{"compound": "Ba₃In₂As₃P", "space_group": "C2", "method": "PET-OMat-S (machine-learned potential)", "remark": "without LO-TO splitting", "top optical phonon [cm-1]": 275}
{"compound": "YAlO₃", "space_group": "R3̄c", "system": "(0001) in-plane biaxial strain of +1.2%", "method": "PET-MAD-S 1.6 (machine-learned potential)", "volume [Å³/atom]": 10.3, "measured": "unstrained YAlO3 (P63/mmc): volume 12.34 Å³/atom (diffraction)"}
{"compound": "CoNi", "space_group": "R-3m", "method": "r2SCAN meta-GGA", "net moment [μB/atom]": 1.26, "measured": "Co0.5Ni0.5 (alloy, Fm-3m): saturation moment per atom 1.14 μB"}
{"compound": "AuBiOTe", "space_group": "Cmme", "method": "DFT (PBEsol)", "density of states within about 0.2 eV of the Fermi level [states/eV per atom]": 0.025, "shear modulus (Hill average) [GPa]": 26.51, "Young's modulus (Hill average) [GPa]": 71.64, "Poisson's ratio (Hill average)": 0.351, "longitudinal speed of sound in a polycrystal [km/s]": 3.277, "transverse speed of sound in a polycrystal [km/s]": 1.570}
{"compound": "Rh₃P₃I₅F", "space_group": "P31m", "method": "DFT-LDA", "remark": "doubtful; without LO-TO splitting", "top optical phonon [cm-1]": 436}
{"compound": "In2Ga4PAs5", "space_group": "P3m1", "method": "DFT (PBEsol)", "lowest optical phonon at the zone centre (negative if imaginary) [cm⁻¹]": 33.33}
{"compound": "ZnCd₂S₂Te", "space_group": "Cm", "method": "r2SCAN meta-GGA", "energy of mixing from Zn3S2Te and Cd3S2Te in the Imm2 structure [meV/atom]": 13.89}
{"compound": "hcp Ru", "space_group": "P63/mmc", "system": "+1.5% uniaxial strain along [0001]", "method": "GFN1-xTB (tight binding)", "lowest optical phonon at the zone centre (negative if imaginary) [cm⁻¹]": 148.2}
{"compound": "Zr5Zn", "space_group": "P4/mmm", "method": "DFT (PBEsol)", "density of states within about 0.2 eV of the Fermi level [states/eV per atom]": 1.211, "Drude plasma energy (mean over directions) [eV]": 4.108, "Drude plasma energy (in the basal plane) [eV]": 4.597, "resistivity times mean free path, ρλ (mean over directions) [10⁻¹⁶ Ω m²]": 11.27, "resistivity times mean free path, ρλ (in the basal plane) [10⁻¹⁶ Ω m²]": 8.820, "resistivity times mean free path, ρλ (along c) [10⁻¹⁶ Ω m²]": 25.28}
{"compound": "CaCu₃", "space_group": "R3̄m", "method": "DFT (PBEsol)", "bulk modulus [GPa]": 65}
{"compound": "Ga3AlP4", "space_group": "I-42m", "method": "r2SCAN meta-GGA", "mean electronic relative permittivity": 8.817, "long-wavelength refractive index (mean over directions)": 2.969}
{"compound": "CaAuZn₂Sn", "space_group": "I4mm", "method": "optB88-vdW", "density of states within about 0.2 eV of the Fermi level [states/eV per atom]": 0.451}
{"compound": "Si7C", "space_group": "Pm", "method": "SCAN", "density of states within about 0.2 eV of the Fermi level [states/eV per atom]": 0.051}
{"compound": "CaPtIn2", "space_group": "Cmcm", "method": "optB88-vdW", "remark": "doubtful: it includes the strain energy of another functional's geometry", "energy of formation [eV/atom]": -0.70}
{"compound": "VWN", "space_group": "Imma", "method": "PET-MAD-S 1.6 (machine-learned potential)", "remark": "without LO-TO splitting", "top optical phonon [cm-1]": 611}
{"compound": "WSiC2", "space_group": "R3m", "method": "PET-MAD-S 1.6 (machine-learned potential)", "shear modulus (Hill average) [GPa]": 112.6, "Young's modulus (Hill average) [GPa]": 291.6, "elastic constant C11 [GPa]": 403.4, "elastic constant C12 [GPa]": 137.5, "elastic constant C13 [GPa]": 141.6, "elastic constant C33 [GPa]": 496.7}